Computed values

At the PBE level, NiSbSi (Pbca, orthorhombic) shows a volume of 17.2 Å³/atom.
At the PET-OMAD-S (machine-learned potential) level, BiCdSSb (P4/nmm, tetragonal) (pressurized to 3 GPa) shows a volume of 23.5 Å³/atom.
At the PBE level, Sr2AlTaO6 (strontium aluminum tantalate) (P4/mmm, tetragonal) ((001) in-plane biaxial strain of +1%) shows a volume of 12.6 Å³/atom.
At the PBEsol level, RuNi4Si10 (R-3m) shows a volume of 13.4 Å³/atom.
According to MEAM (force field), wurtzite aluminum nitride (P63mc, hexagonal) ((10-10) in-plane biaxial strain of -2.4%) has a volume of 10.3 Å³/atom. Measurements on unstrained AlN (P63mc) find a volume of 10.43 Å³/atom (diffraction).
According to SevenNet-l3i5 (machine-learned potential), Co3Fe2Pd3 (P-4m2, tetragonal) (remark: doubtful: it relaxed to a cell whose proportions differ from the given one's by over 8%) has a volume of 13.1 Å³/atom.
According to MACE-MPA-0 (machine-learned potential), In3Ga3B2N8 (P3m1) has a volume of 11.8 Å³/atom.
At the CHGNet 0.3.0 (machine-learned potential) level, Ta2O5 (tantalum(V) oxide) (Pmmn, orthorhombic) ((001) in-plane biaxial strain of -1.5%) shows a volume of 13.9 Å³/atom. As measured, unstrained Ta2O5 (Pmmm) has a volume of 12.73 Å³/atom (diffraction).
At the PET-OMat-S (machine-learned potential) level, RuNiCu3 (I4mm) (-0.8% biaxial strain in the (110) plane) shows a volume of 12.0 Å³/atom.
According to PBE+U, NaNiO4Si (P212121, orthorhombic) has a volume of 14.2 Å³/atom.
At the WC level, Y2GaAlN4 (P3m1) (at 3 GPa) shows a volume of 14.1 Å³/atom.
According to PBEsol, Ge3SiSn2 (Imm2, orthorhombic) ((001) in-plane biaxial strain of +1%) has a volume of 26.3 Å³/atom.
According to PET-OMAD-S (machine-learned potential), P2Ru2Y (I4/mmm, tetragonal) has a volume of 15.2 Å³/atom.
According to GFN1-xTB (tight binding), alpha-titanium (P63/mmc, hexagonal) has a volume of 18.3 Å³/atom. In experiments on it, the volume is 17.66 Å³/atom (diffraction).
According to PET-MAD-S 1.6 (machine-learned potential), Rb4PBr (P-6m2) has a volume of 37.7 Å³/atom.
At the PBEsol level, Au3In (P-3m1) shows a volume of 18.5 Å³/atom. Measurements on Au3In (Pmmn) find a volume of 17.98 Å³/atom (diffraction).
At the rev-vdW-DF2 level, NbPBr (P3m1) shows a volume of 21.4 Å³/atom.
At the PBEsol level, FeSi-type GeRu ((001) in-plane biaxial strain of +0.75%) shows a volume of 14.2 Å³/atom.
At the SevenNet-l3i5 (machine-learned potential) level, CdMnSe2 (P-3m1, trigonal) (remark: not the ground state) shows a volume of 22.3 Å³/atom.
At the SevenNet-l3i5+D3(BJ) (machine-learned potential) level, ordered AlTe0.25Se0.25S0.5 (P3m1, trigonal) shows a volume of 24.8 Å³/atom.
According to PET-OMAD-S (machine-learned potential), HfO6Si2 (C222, orthorhombic) has a volume of 16.9 Å³/atom.
According to PBEsol, rocksalt erbium arsenide has a volume of 23.4 Å³/atom. Experimentally, it has a volume of 23.54 Å³/atom (diffraction).
According to PET-MAD-S 1.6 (machine-learned potential), cesium bismuth bromide perovskite (uniaxial strain ∥ [1-100]: +3%) has a volume of 40.1 Å³/atom. Experiment gives unstrained Cs3Bi2Br9 (P-3m1) a volume of 38.79 Å³/atom (diffraction).
According to PBE, ordered Si0.5Sn0.5 (Cm, monoclinic) has a volume of 28.2 Å³/atom.
According to PET-OMat-S (machine-learned potential), AlB2N3 (Cmc21, orthorhombic) (pressurized to 16 GPa) has a volume of 6.9 Å³/atom.
According to PET-OMat-S (machine-learned potential), Sc5Al3N8 (Pm) has a volume of 10.4 Å³/atom.
At the r2SCAN+rVV10 level, AlGaO3 (Pnma) shows a volume of 9.2 Å³/atom.
According to MACE-MPA-0 (machine-learned potential), HfNbO8Ti2 (C2/m, monoclinic) has a volume of 11.7 Å³/atom.
At the PBE+U level, Fe4Ga8Gd (I4/mmm, tetragonal) shows a volume of 14.9 Å³/atom.
According to r2SCAN, Ca2FeMoSb4 (P-4m2, tetragonal) (pressurized to 6 GPa) has a volume of 22.5 Å³/atom.
According to GFN1-xTB (tight binding), Al4Ga3P7 (R3m, rhombohedral) (R3m atomic arrangement with 43% mixed pairs) has a volume of 21.8 Å³/atom.
According to PET-MAD-S 1.6+D3(BJ) (machine-learned potential), ordered GaTe0.5Se0.25S0.25 (P3m1, trigonal) ((0001) in-plane biaxial strain of -1.2%) has a volume of 26.0 Å³/atom.